DFT results

Q: What does DFT (PBE) give for Cu2Mn2AsSb (P4mm, #99)?
A: The magnetic moment is 0.03 Bohr magnetons per atom.

Task: estimate the DFT (PBE) result for rock-salt germanium monoselenide.
Answer: shear modulus (VRH average) 43.58 GPa, aggregate Young's modulus Y (VRH) 104.3 GPa, elastic modulus C11 157.6 GPa, elastic modulus C12 7.25 GPa, elastic modulus C44 29.74 GPa and ν (Hill average) 0.197

Task: estimate the DFT-LDA result for nickel chromate (Cmcm, #63) (biaxially strained by -0.8% in the (001) plane).
Answer: largest single-site spin moment (m_max) 0.976 μ_B, strain-induced change in total energy 1.120 meV per atom and half-trace of the in-plane stress tensor (compression negative) -1.866 GPa

Task: estimate the DFT (PBE) result for Si2C3 (R3m) (at 12 GPa).
Answer: mean density of states in a window of roughly ±0.2 eV centred on EF 0.055 states/eV per atom

Task: estimate the DFT-LDA result for cubic lithium sulphide.
Answer: static dielectric constant ε0 7.1

Task: estimate the DFT (PBEsol) result for PdPtGe (Amm2, #38) (shear strain of +1.8% between the [010] and [001] directions).
Answer: average nearest-neighbor distance ⟨dNN⟩ 2.501 Å, minimum first-shell distance around Pd 2.434 Å and longest Pd–neighbour distance in the first coordination sphere 2.911 Å

Task: estimate the DFT-LDA result for Sn2Si4C3Ge3 (Cm, #8) (biaxially strained by +2.4% in the (010) plane).
Answer: mean density of states in a window of roughly ±0.4 eV centred on EF 0.206 states/eV per atom

Q: What does PET-OMat-S (machine-learned potential) give for Fe6GeSi (P4/mmm)?
A: The shear modulus (VRH average) is 68.19 GPa, the aggregate Young's modulus Y (VRH) is 179.6 GPa, the elastic modulus C11 is 211.3 GPa, the elastic modulus C12 is 135.0 GPa, the elastic modulus C13 is 142.6 GPa and the elastic modulus C33 is 211.0 GPa.

Q: What does DFT (PBEsol) give for Mn2FePd3 (Cmmm) (+1.8% shear strain between [100] and [001])?
A: The calculated energy band gap is 0.00 eV.

Task: estimate the DFT (PBEsol) result for TiSi5C6 (P3m1, #156).
Answer: atomic volume 10.7 Å3/atom

Task: estimate the DFT-LDA result for wurtzite-derived zinc silicon nitride (at 15 gigapascals).
Answer: calculated minimum direct band gap 4.265 eV

Task: estimate the DFT (PBE) result for Ag2PbSnSe4 (I-4, #82) (shear strain of +2.25% between the [110] and [001] directions) (remark: doubtful).
Answer: electron effective mass 0.42 mₑ

Task: estimate the DFT (PBEsol) result for Ba2ZrTiO6 (Fm-3m, #225) (uniaxially strained by +1.5% along [110], zero transverse strain).
Answer: wavenumber of the lowest-lying optical phonon at the Brillouin zone centre (negative if imaginary) 74.37 cm⁻¹

Q: What does PBE+D3(BJ) give for antimony(III) telluride (R-3m, #166) (biaxially strained by -3% in the (0001) plane)?
A: The half-trace of the in-plane stress tensor (compression negative) is -2.021 GPa.

Task: estimate the DFT (PBE) result for HZO (Pc, #7) (uniaxially strained by +1% along [001]) (remark: doubtful: differences from other cells or methods may come from unequal k-meshes, smearings or other settings).
Answer: electron effective mass 1.80 mₑ

Task: estimate the LDA (VWN) result for tellurium diiodide (P4_2/mnm, #136) (at 1 gigapascals).
Answer: calculated energy band gap 0.21 eV

Task: estimate the r2SCAN meta-GGA result for CdMg2ZnS3Se (Cm, #8) (biaxially strained by +1.2% in the (001) plane).
Answer: a-axis lattice constant 8.202 Å, unit-cell parameter b 8.194 Å, lattice constant c 5.579 Å, density 3.557 g/cm^3, average nearest-neighbor distance ⟨dNN⟩ 2.426 Å and minimum first-shell distance around S 2.372 Å

Task: estimate the r2SCAN meta-GGA result for Ba3Zr2SnO9 (P4/mmm, #123).
Answer: electron effective mass 0.45 mₑ

Task: estimate the WC result for A15 Nb3Si (keeping the Nb3Ge lattice).
Answer: mean density of states in a window of roughly ±0.2 eV centred on EF 1.336 states/eV per atom

Task: estimate the GFN1-xTB (tight binding) result for Ga4Al3As7 (Cm) (+1.2% biaxial strain in the (100) plane).
Answer: strain-induced change in total energy 2.379 meV per atom and half-trace of the in-plane stress tensor (compression negative) 1.327 GPa

Task: estimate the DFT-LDA result for LiPdAl2 (Fm-3m, #225).
Answer: atomic volume 13.5 Å3/atom
In the lab, LiPdAl2 (Fm-3m) shows a volume of 13.81 Å³/atom (diffraction).

Task: estimate the DFT-LDA result for ScIn4GaN6 (P3m1, #156) (biaxially strained by +1% in the (0001) plane).
Answer: atomic volume 14.4 Å3/atom

Task: estimate the LDA (VWN) result for YInN2 (P2_1/m, #11) (biaxially strained by +3% in the (010) plane).
Answer: calculated minimum direct band gap 0.292 eV

Q: What does TPSS give for Mg2Sc (P6_3/mmc, #194) (remark: doubtful: it includes the strain energy of another functional's geometry)?
A: The formation energy from the elements is 0.03 eV per atom.